Simulation summary

compound & space group & system & method & remark & top zone-centre optical mode [cm⁻¹] & measured \\
\hline
ordered Ge$_{0.25}$Si$_{0.75}$O$_2$ & Immm, orthorhombic & (001)-plane biaxial strain: +0.75% & DFT-PBEsol & without LO-TO splitting & 893 & - \\
Al$_2$Hf & Fd-3m, cubic & - & PET-OMat-S (machine-learned potential) & without LO-TO splitting & 493 & - \\
cubic antiperovskite lithium oxychloride & - & - & DFT (LDA) & without LO-TO splitting & 604 & - \\
chalcopyrite copper gallium selenide & - & (001)-plane biaxial strain: +1.6% & DFT (LDA) & without LO-TO splitting & 246 & unstrained CuGaSe2 (I-42d): highest zone-centre phonon = 257 cm⁻¹ (polarised infrared reflectivity) \\
CaZrO3 & P4mm & - & DFT-PBEsol & without LO-TO splitting & 594 & - \\
CuPt-ordered In$_{0.5}$Ga$_{0.5}$P & R3m, rhombohedral & P = 0.5 GPa & MACE-MPA-0 (machine-learned potential) & without LO-TO splitting & 344 & In0.5Ga0.5P (alloy, F-43m) at ambient pressure: highest zone-centre phonon = 372 cm⁻¹ (infrared transmission) \\
B5P2As2Sb & I-4m2 & - & GFN1-xTB (tight binding) & without LO-TO splitting & 755 & - \\
WNbSe$_4$ & P-6m2, hexagonal & (0001)-plane biaxial strain: -2.4% & PBE+D3(BJ) & without LO-TO splitting & 327 & - \\
ordered Ga$_{0.25}$Al$_{0.75}$As & Amm2, orthorhombic & - & DFT-PBEsol & without LO-TO splitting & 376 & - \\
Mg$_3$Bi$_2$ (magnesium bismuthide) & P-3m1, trigonal & keeping the Mg$_3$Sb$_2$ lattice & PET-MAD-S 1.6 (machine-learned potential) & without LO-TO splitting & 255 & - \\
W3MoGe2Si6 & C2/m & - & PET-OMat-S (machine-learned potential) & without LO-TO splitting & 407 & - \\
Ni$_2$KSe$_2$ & I4/mmm, tetragonal & (001)-plane biaxial strain: -1% & DFT-PBEsol & without LO-TO splitting & 237 & - \\
L10 PdPt & P4/mmm, tetragonal & - & EAM (force field) & without LO-TO splitting & 194 & - \\
D022 Ga$_3$Ta & - & (001)-plane biaxial strain: -1% & PET-OMAD-S (machine-learned potential) & without LO-TO splitting & 231 & - \\
rock salt rubidium chloride & Fm-3m, cubic & - & RPBE & without LO-TO splitting & 84 & RbCl (Fm-3m): highest zone-centre phonon = 118 cm⁻¹ (film, far-infrared transmission) \\
PtS$_2$ (platinum(IV) sulfide) & P-3m1, trigonal & ε_[11-20] = -0.5%, uniaxial & GFN1-xTB (tight binding) & without LO-TO splitting & 334 & PtS2 (P-3m1): highest zone-centre phonon = 343 cm⁻¹ (film, Raman) \\
Ag$_2$PbO$_2$ & I4$_1$/amd, tetragonal & - & DFT (r2SCAN) & without LO-TO splitting & 515 & - \\
tellurium-I & - & (0001)-plane biaxial strain: -2.4% & PBE+D3(BJ) & without LO-TO splitting & 125 & unstrained Te (P3121): highest zone-centre phonon = 141.2 cm⁻¹ (powder, Raman) \\
ScSbSe$_2$Te & - & 2D sheet, +2% equibiaxial in-plane strain & PET-OMat-S+D3(BJ) (machine-learned potential) & without LO-TO splitting & 259 & - \\
Zr10Ge7 & P-31m & - & PET-OMat-S (machine-learned potential) & without LO-TO splitting & 268 & - \\
Mg2SeSO8 & Amm2 & - & SevenNet-0 (machine-learned potential) & without LO-TO splitting & 1129 & - \\
Cd2SbTaAs4 & Pmm2 & - & DFT-PBEsol & without LO-TO splitting & 267 & - \\
BiNbO$_4$ (bismuth niobate) & P-4m2, tetragonal & - & PET-OMAD-S (machine-learned potential) & without LO-TO splitting & 577 & BiNbO4 (Pnna): highest zone-centre phonon = 894 cm⁻¹ (powder, Raman scattering at room temperature) \\
SnHfSr$_2$O$_6$ & C2/m, monoclinic & P = 8 GPa & DFT-PBEsol & without LO-TO splitting & 834 & - \\
CsAu3Se2 & P-3m1 & -2.25% biaxial strain in the (10-10) plane & DFT (r2SCAN) & without LO-TO splitting & 240 & - \\
WZrGe$_2$ & Immm, orthorhombic & - & PET-OMat-S (machine-learned potential) & without LO-TO splitting & 257 & - \\
zinc blende gallium(III) phosphide & - & (110)-plane biaxial strain: +1% & PET-OMAD-S (machine-learned potential) & without LO-TO splitting & 343 & unstrained GaP (zincblende, F-43m): highest zone-centre phonon = 365 cm⁻¹ (quoted experimental phonon frequency) \\
SnGeS2 & R-3m & - & MACE-MPA-0 (machine-learned potential) & without LO-TO splitting & 235 & - \\
GeC (germanium carbide) & P3m1, trigonal & -4.5% biaxial strain in (0001), no Poisson relaxation & DFT-PBEsol & without LO-TO splitting & 833 & - \\
La$_2$CoMnO$_6$ (lanthanum cobalt manganite) & Fm-3m, cubic & - & DFT (LDA) & without LO-TO splitting & 699 & La2CoMnO6 (P21/c): highest zone-centre phonon = 642 cm⁻¹ (polycrystal, 295 K, Raman) \\
ordered Cd$_{0.5}$Zn$_{0.5}$S & P-4m2, tetragonal & - & BLYP & without LO-TO splitting & 282 & - \\
Cu2InGaO4 & P-3m1 & +1.2% biaxial strain in the (0001) plane & MACE-MPA-0 (machine-learned potential) & without LO-TO splitting & 655 & - \\